Computed values

According to DFT (PBEsol), phosgenite-type Pb$_{2}$CO$_{3}$Br$_{2}$ has an a of 8.277 Å and a length of lattice vector c of 9.056 Å. Experiment gives Pb2CO3Br2 (P4/mbm) a = 8.36, c = 9.08 Å (phosgenite type).

According to r2SCAN meta-GGA, the (100) surface of PdPtSi2 (Pmn21) (3.6 Å film) (remark: doubtful: it includes the strain energy of another functional's geometry) has a specific surface energy of 1.3 J/m^2.

At the PBE+D3(BJ) level, TaTe2 (P63/mmc) shows a calculated band gap of 0.0 eV. In the lab, TaTe2 (C2/m) shows a band gap of 0 eV (metallic, no gap).

At the r2SCAN meta-GGA level, a neutral Si vacancy (site 2 of 2) in GeSi3O8 (Cmmm) (24-atom cell) shows a mean radial displacement of the defect's first coordination shell (positive outward) of 0.109 Å and a maximum host-atom displacement Δr$_{max}$ of 0.122 Å.

At the DFT-LDA level, a (110)-oriented Cl2 K1 Rb1 surface (P4/mmm, tetragonal) (9.4 Å film) shows an electron affinity (EA) of 1.5 eV.

According to DFT (PBEsol), a (110)-oriented Mn surface (Fm-3m, cubic) (13.5 Å film) (remark: doubtful) has a work function of 4.5 eV. In the lab, Mn (bcc) shows a work function of 4.1 eV.

According to HSE06@PBE, a (110)-oriented Cl6 Cs1 Pt1 Rb1 surface (F-43m, cubic) (7.4 Å film) has a calculated lowest direct bandgap of 3.577 eV.

According to r2SCAN meta-GGA, a (11-20)-oriented As5 Ga2 In3 surface (R3m, rhombohedral) (8.4 Å film) has an electron affinity (EA) of 3.9 eV.

According to PET-OMAD-S (machine-learned potential), Al6 Cu3 Ir1 Ru4 (Amm2, orthorhombic) has a G$_{Hill}$ of 82.15 GPa, a polycrystalline Young's modulus (Hill) of 214.1 GPa and a Hill-averaged Poisson ratio of 0.303.

At the DFT (PBEsol) level, a (10-10)-oriented Ru surface (11.7 Å film) shows a mean density of states in a window of roughly ±0.2 eV centred on E$_{F}$ of 1.124 states/eV per atom.

At the r2SCAN meta-GGA level, a cadmium-on-gallium substitution in Al2 Ga1 In1 O6 (R3, rhombohedral) (1 in 4) (remark: doubtful: it includes the strain energy of another functional's geometry) shows a substitution energy E$_{sub}$ of 4.3 eV.

According to HSE06 hybrid DFT, 4H-SnS$_{2}$ (P6$_{3}$mc, hexagonal) has a calculated band gap of 1.9 eV. In the lab, SnS2 (P63mc) shows a band gap of 2.22 eV (4-layer polytype, optical absorption).

According to r2SCAN meta-GGA, a neutral N interstitial in WRuN2 (P3m1) (32-atom cell, from the pure elements) has an E$_{form}$ of 5.1 eV.

According to PET-MAD-S 1.6 (machine-learned potential), Al1 Ga1 N1 P1 (R3m, rhombohedral) (remark: without LO-TO splitting) has a top zone-centre optical mode of 680 cm^-1.

At the r2SCAN meta-GGA level, an aluminum-on-silicon substitution in As1 Mo1 Si1 (P4/nmm, tetragonal) (1 in 8) shows a substitution energy E$_{sub}$ of -0.3 eV.

At the DFT (PBEsol) level, a (10-10)-oriented Al1 Cd1 surface (R-3m, rhombohedral) (5.1 Å film) shows a calculated band gap of 0.0 eV.